Calculated properties

Compound; Space group; Functional; Remark; Result; lab value
Sr3Fe2RuO9; P-3m1, No. 164; DFT (r2SCAN); -; Weiss temperature 79 K; -
VCrC2; R-3m, No. 166; DFT (r2SCAN); With all its spins parallel, the crystal lies 13 meV per spin above this order in r2SCAN, which is far more than in the model. So its spins don't follow the model, and none of these values can be relied on; Weiss temperature 309 K; -
HfNbMn2; P4/mmm, No. 123; DFT (r2SCAN); -; Weiss temperature 87 K; -
Ti6PtGa; Pm-3, No. 200; DFT (r2SCAN); -; Weiss temperature 3.3 K; -
CrCo2Ru; P4/mmm; DFT (r2SCAN); -; "Weiss temperature -394 K; spin wave stiffness parameter Dsw 3540 meV Å²; A_exch 45 pJ/m"; -
NiTeO2; R-3m, No. 166; DFT (r2SCAN); -; Weiss temperature -29 K; -
EuCd2As2; P-3m1, No. 164; r2SCAN+U; -; Weiss temperature 8.2 K; -
Y6RuSn2; P-62m, No. 189; DFT (r2SCAN); -; Weiss temperature 39 K; -
Ca2EuP2; P-3m1, No. 164; r2SCAN+U; -; Weiss temperature 5.2 K; -
Cr2IrAl2B2; Cmmm, No. 65; DFT (r2SCAN); -; Weiss temperature 47 K; -
EuRhGe3; I4mm, No. 107; r2SCAN+U; -; Weiss temperature -24 K; Curie-Weiss temperature = -11 K (along c, with the field along [001], from the magnetic susceptibility, on a single crystal)
europium hydride bromide; P4/nmm, No. 129; r2SCAN+U; -; Weiss temperature -5.9 K; -
Ti5RuPd4; P4/mmm, No. 123; DFT (r2SCAN); -; Weiss temperature 253 K; -
RhPt2; I4/mmm, No. 139; DFT (r2SCAN); -; Weiss temperature 591 K; -
EuCu2Sn2; C2/m, No. 12; r2SCAN+U; -; Weiss temperature -8.6 K; -
HfTi2; P6/mmm, No. 191; DFT (r2SCAN); The state that began with all its spins parallel has lost its moments, and lies 15 meV per spin above this order in r2SCAN, which is far less than parallel spins do in the model. So its spins don't follow the model, and none of these values can be relied on; "Weiss temperature -178 K; maximum magnon velocity 130 km/s"; -